Simulation summary

According to LDA, Ba3Cd2Zn4O9 (C2/m) has a volumetric mass density of 7.11 g/cm³. At the r2SCAN+rVV10 level, alpha-lithium boron nitride shows a ΔHf of -0.98 eV per atom. In the lab, it shows a formation enthalpy of -534.5 kJ/mol (high-temperature oxide melt drop solution calorimetry). At the PBEsol level, Si:B (1 B added, 3 Si removed, charge −1, geometry 615006) shows an energy difference ΔE with respect to the starting configuration of -0.96 eV. At the r2SCAN level, trigonal Al2RaGe2 (No. 164) shows a ΔHf of -0.40 eV per atom. At the r2SCAN level, rhombohedral RuSi37 (No. 146) shows a volumetric mass density of 2.48 g/cm³, an E_compound − E_competing phases of 70 meV atom⁻¹ and an atomization energy per atom of 4.69 eV per atom. At the Tsu-Esaki tunnelling with the PBEsol/HSE06 barrier and PBEsol band mass level, the TiN/HfO2 (2.4 nm)/SiO2 (0.7 nm) stack with 1 Al and 2 Zr in the cap plane, 3 vacancies in the oxygen plane, 4 vacancies in the contact plane and 2 O in the second plane shows a log10 gate leakage of -4.36 A/cm². According to r2SCAN, hexagonal InTi2N (No. 194) has an area-weighted mean surface energy from the Wulff construction of 1.71 J/m², an area fraction of the dominant facet family in the Wulff shape of 45 %, a flatness of the crystal's equilibrium form of 1, an elongation of the crystal's equilibrium form of 1.15, a degree of sphericity of the equilibrium crystal habit of 0.94 and a formation energy ΔEf for a 5 nm crystallite of -1.014 eV per atom. At the r2SCAN level, orthorhombic CuRh3Nd2Ge4 (No. 21) (remark: 4f moments left out) shows a net magnetization of 0.00 μB per atom. At the r2SCAN level, rhombohedral RuLa2LiAs (No. 160) shows a volume of 24.0 Å^3/atom. At the r2SCAN level, hexagonal SnTi2 (No. 194) shows a volumetric mass density of 6.52 g/cm³, an E_compound − E_competing phases of 14 meV atom⁻¹, an atomization energy per atom of 4.58 eV per atom and an electronic density of states at the Fermi level N(EF) of 0.26 per eV per atom. At the r2SCAN+rVV10 level, NaMgCl3 (R-3) shows a ΔHf of -2.19 eV per atom. According to PBE, the (10-11) hexagonal AuBa surface (No. 194) has a work function of 2.86 eV.